DFT results

monoclinic In2Ge2O7; HSEsol; heat of formation -1.77 eV per atom
tetragonal scheelite BiVO4 (I4_1/a); r²SCAN; heat of formation -2.12 eV per atom
Ir2Si (Fm-3m); r²SCAN; heat of formation -0.54 eV per atom
Mg2SnGeP4 (I-4); HSE; heat of formation -0.38 eV per atom
V4CN2 (Cmmm); r²SCAN; heat of formation -0.98 eV per atom
karrooite (MgTi2O5); r²SCAN; heat of formation -3.18 eV per atom; vs measured: formation enthalpy = -2508 kJ/mol (powder, 298 K, quoted from thermochemical tables)
PdB5P7O26 (P2); r²SCAN; heat of formation -2.29 eV per atom
LiCaPO4 (P31c); GGA-PBEsol; heat of formation -2.77 eV per atom
Pb3Bi3InTe8 (R-3m); r²SCAN+rVV10; heat of formation -0.28 eV per atom
CrVN2 (P-3m1); revTPSS; heat of formation -0.87 eV per atom
Cs4Pd (P4/mcc); r²SCAN+rVV10; heat of formation 0.08 eV per atom
ThPaGeTe (P4/nmm); r²SCAN; heat of formation -0.71 eV per atom
Re5NiOs4 (Pmma); r²SCAN; heat of formation -0.09 eV per atom
VMoO5F (P2_1); r²SCAN+U; heat of formation -2.16 eV per atom
Si3B11 (Cm); r²SCAN; heat of formation -0.01 eV per atom
MnCd2In4Pb2 (P-1); r²SCAN; heat of formation 0.04 eV per atom
SmNiP (P6_3/mmc); r²SCAN; heat of formation -1.31 eV per atom
ZnCoS2 (Pmc21); r²SCAN; heat of formation -0.73 eV per atom
Ba7Sr2Si12O15(CN2)6N8 (P1); PBE0; heat of formation -1.78 eV per atom
HfNbC2 (R-3m); r²SCAN; heat of formation -0.88 eV per atom
Be2Ga6Sn3B2O20 (P-1); HSE; heat of formation -2.03 eV per atom
CdP2 (P4_32_12); r²SCAN+rVV10; heat of formation -0.07 eV per atom
Rb3HgO(PO4) (Cm); r²SCAN; heat of formation -1.85 eV per atom
double perovskite Ca2MgIrO6; r²SCAN; heat of formation -2.33 eV per atom
Ac3Os (R-3); r²SCAN; heat of formation -0.09 eV per atom
Sc3S4 (C2/m); r²SCAN; heat of formation -2.22 eV per atom
ZnGa6 (R-3); r²SCAN; heat of formation 0.15 eV per atom
Sr2VMoO6 (Fm-3m); r²SCAN; heat of formation -2.87 eV per atom
BaHfInP3 (Cmcm); r²SCAN; heat of formation -0.93 eV per atom
Ba2CuWO6 (Cmc21); r²SCAN+U; heat of formation -2.48 eV per atom
NiPd3O4 (Pnnm); r²SCAN+U; heat of formation -0.77 eV per atom
PbGa4Ge3Sb4O24 (Pmm2); r²SCAN; heat of formation -1.71 eV per atom